DFT results

| compound | space group | case | theory | remark | result | experiment |
|---|---|---|---|---|---|---|
| AgAuO | #67 | $\mathrm{Cd_{Au}}$, 1 in 8 | DFT (PBEsol) | - | lattice constant a 6.625 Å; lattice constant b 7.688 Å; lattice constant c 4.010 Å; mean distance from the doped site to its 2 nearest neighbours 2.124 Å; change in volume per atom -1.388 % | - |
| TiW$_2$ | #12 | - | r²SCAN+SOC | doubtful: it includes the strain energy of another functional's geometry | formation energy 0.0 eV per atom | - |
| Ga4AlPAs4 | Cm | neutral P-on-As antisite (site 1 of 4), 30-atom cell, from the pure elements | revPBE+D3(BJ) | doubtful: it includes the strain energy of another functional's geometry | formation energy -0.3 eV | - |
| ordered Mg$_{0.5}$Zn$_{0.5}$O (110) | #123 | 8.6 Å film | hybrid DFT (HSE06) | - | calculated smallest direct gap 4.046 eV | Mg0.5Zn0.5O (alloy, P63mc): band gap 4.5 eV (film) |
| ordered Cd$_{0.5}$Hg$_{0.5}$Te | #160 | - | DFT (PBE) | - | lattice constant a 4.697 Å; lattice constant c 22.96 Å; density 6.451 g/cm³; mean distance to the nearest neighbour 2.872 Å; shortest distance between two atoms 2.870 Å | - |
| chalcopyrite copper gallium selenide (110) | - | 10.0 Å film | PBE+U | - | electron affinity 4.3 eV | CuGaSe2 (I-42d): electron affinity 4 eV |
| Pb4SnSe4Te | R3m | (11-20) surface, 8.7 Å film | DFT (PBEsol) | - | ionization potential 4.6 eV | - |
| Nb$_6$AlSn | #200 | - | DFT (r2SCAN) | - | density 8.109 g/cm³; mean distance to the nearest neighbour 2.629 Å; lattice constant a 5.241 Å; mean distance from Al to its 12 nearest neighbours 2.910 Å; mean distance from Sn to its 12 nearest neighbours 2.951 Å | - |
| Ti4Co7Ge6 | Im-3m | Fe substituting for Co (6-fold site), 1 in 14 | DFT (PBE) | - | density of states within about 0.4 eV of the Fermi level 0.647 states/eV per atom | - |
| PdNiAuAg | #8 | - | DFT-LDA | - | largest spin moment on one atom 0.368 μB | - |
| L10 CoPt (110) | - | 9.4 Å film | DFT (PBE) | - | work function 5.1 eV | - |
| Bi2Te2S | R3m | sheet, 1 layer | PBE+D3(BJ) | - | calculated band gap 1.2 eV | bulk Bi2Te2S (R-3m): band gap 0.22 eV (polycrystal, from the Seebeck coefficient against temperature) |